Calculations on Cr3Si-type Nb3Si (+3% (001) biaxial strain) with LDA+SOC yield a theoretical electronic band gap of 0.00 eV. Experimentally, unstrained Nb3Si (Pm-3n) has a band gap of 0 eV (a metal, no gap).
With DFT (PBEsol), we obtain for AgAuBi2O4 [C2/m, no. 12] an E_f of -0.75 eV atom⁻¹.
With PBEsol+DMFT, we obtain for FePt2Ni [P4/mmm, no. 123] (-2.25% [001] uniaxial strain, lateral dimensions fixed) a maximum dynamically screened moment of a d shell in the paramagnetic state of 2.768 μB and a maximum short-time (τ = 0) d-shell moment of 2.942 μB.
Calculations on ruthenium diboride [Pmmn, no. 59] (+1% (010) biaxial strain) with DFT (PBEsol) yield a D(E) averaged from about 0.2 eV below to about 0.2 eV above EF of 0.228 states/eV per atom, an E_strained − E_unstrained of 3.428 meV per atom and an average in-plane stress (σxx + σyy)/2 (tensile > 0) of 6.056 GPa.
With DFT (LDA), we obtain for BaAuGe [P-6m2] a mean atomic volume of 26.5 Å^3/atom.
With MS1, we obtain for MgZnS2 [P3m1, no. 156] (+1% uniaxial strain parallel to [1-100]) an E_strained − E_unstrained of 0.597 meV per atom and a uniaxial tensile stress (negative in compression) of 0.884 GPa.
Calculations on Cu2CaSiS3Se [Cm, no. 8] with WC (remark: doubtful: it includes the strain energy of another functional's geometry) yield an E_f of -0.84 eV atom⁻¹.
Calculations on Cd3Zn5S5Se3 [P3m1, no. 156] with PET-OMat-S+D3(BJ) (machine-learned potential) yield a bulk modulus B0 of 63 GPa.
Calculations on Y3GaN [Pm-3m] (+1.6% uniaxial strain along [001]) with DFT (r2SCAN) yield a crystallographic density Dx of 5.419 g/cm3, an average distance from each atom to its closest neighbor of 2.567 angstrom, a minimum first-shell distance around Ga of 3.340 angstrom, a longest Ga bond length in the first coordination shell of 3.372 angstrom and an average transverse strain of -0.262 %.
Calculations on Sn3S2Se4 [P-3m1] with r2SCAN+rVV10 yield a lowest optical phonon frequency at Γ (imaginary shown as negative) of 18.44 cm-1.
With OFR2, we obtain for ScPtC2 [P4/nmm, no. 129] (cell parameters taken from ScCoC2) a theoretical electronic band gap of 0.00 eV.
Calculations on SnGeSi6 [P-42m] (-1.2% biaxial strain in the (001) plane) with DFT (PBEsol) yield a mean atomic volume of 21.6 Å^3/atom.
With PBEsol+SOC, we obtain for Co8N [Fm-3m, no. 225] (applied [001]–[110] shear of +4.5%) a D(E) averaged from about 0.2 eV below to about 0.2 eV above EF of 1.162 states/eV per atom, a largest single-site spin moment (m_max) of 1.887 μB and a maximum absolute m_orb over all atomic sites of 0.098 μB.
Calculations on Si4GeSn3 [Cmm2, no. 35] with DFT (LDA) yield a bulk modulus B0 of 69 GPa.
Calculations on KMg4Bi3 [P4/mmm, no. 123] with DFT (r2SCAN) yield an E_f of -0.45 eV atom⁻¹.
With rMS-RPBEl, we obtain for LuNi4Ge [F-43m, no. 216] a theoretical electronic band gap of 0.00 eV.